Computed values

Compound, Space group, Case, experiment, Functional, Volume [Å³/atom]
GeSi2N4, "Pm, monoclinic", pressure: 3 GPa, -, DFT-PBEsol, 10.9
ScAl2As3 (scandium aluminum arsenide), "P-6m2, hexagonal", -, -, DFT-PBE, 19.3
SnWS3Se, "P3m1, trigonal", -, -, vdW-DF, 23.6
zinc blende gallium bismide, -, (110) plane strained biaxially by -2%, -, PET-MAD-S 1.6 (machine-learned potential), 31.2
aluminum orthoniobate, "P21/c, monoclinic", -, -, DFT-r2SCAN, 9.4
InScO3 (indium scandium oxide), "R3c, rhombohedral", -, -, MACE-MPA-0 (machine-learned potential), 12.6
NbWSe4 (niobium tungsten selenide), "Cmmm, orthorhombic", -, -, DFT-PBEsol, 21.7
Sr2ScNbO6, I4/m, -, -, DFT-PBEsol, 12.9
Al3NP2, "P3m1, trigonal", (0001) plane strained biaxially by +1.5%, -, DFT-r2SCAN, 17.2
Hf3CN2, "P-3m1, trigonal", -, -, SCAN, 11.7
YGa3O6 (yttrium gallium oxide), "R3, rhombohedral", (0001) plane strained biaxially by -2%, -, MACE-MPA-0 (machine-learned potential), 10.8
HoCoGe (holmium cobalt germanide), "Pnma, orthorhombic", -, -, DFT-PBE, 17.3
Ga4Al3PAs6, "R3m, rhombohedral", -, -, PBE+D4, 22.5
Sn3As4 (tin arsenide), "P63/m, hexagonal", -, -, DFT-r2SCAN, 32.9
As2AlB3N6, "P3m1, trigonal", -, -, GFN1-xTB (tight binding), 10.8
K2LiV3F12 (potassium lithium vanadium fluoride), "R-3m, rhombohedral", -, -, PBE+U, 16.0
NaMgLaMoO6, "F-43m, cubic", -, -, vdW-DF-cx, 12.0
intermetallic CoCu, "P-6m2, hexagonal", (10-10) plane strained biaxially by +1.5%, -, DFT-PBEsol, 11.2
Sb3Ga2P5, "R3m, rhombohedral", -, -, DFT-PBEsol, 25.1
TiPdNi2Si8 (titanium palladium nickel silicide), "Cmmm, orthorhombic", -, -, DFT-PBEsol, 14.5
B2 TiAl, Pm-3m, -, -, PET-OMat-S (machine-learned potential), 16.1
rock-salt GaN, Fm-3m, -, GaN (P63mc): volume = 11.52 Å³/atom (diffraction), DFT-r2SCAN, 9.4
Li2Mn3GaO8 (lithium manganese gallium oxide), "R-3m, rhombohedral", pressure: 4 GPa, -, DFT-PBEsol, 9.3
MgZnSe2 (magnesium zinc selenide), "P63mc, hexagonal", (0001) plane strained biaxially by +1.2%, -, PET-OMat-S+D3(BJ) (machine-learned potential), 24.6